First-principles data

[PBEsol] YAg (Pm-3m): V/N = 23 Å^3/atom; vs measured: volume = 23.70 Å³/atom (diffraction)
[PBE] chalcopyrite LiInTe2: V/N = 34 Å^3/atom
[r²SCAN+D3] Cs2Sb (Pnma): V/N = 48 Å^3/atom; vs measured: volume = 46.27 Å³/atom (diffraction)
[SCAN] Cs2AgVS4 (Fddd): V/N = 31 Å^3/atom; vs measured: volume = 30.87 Å³/atom (diffraction)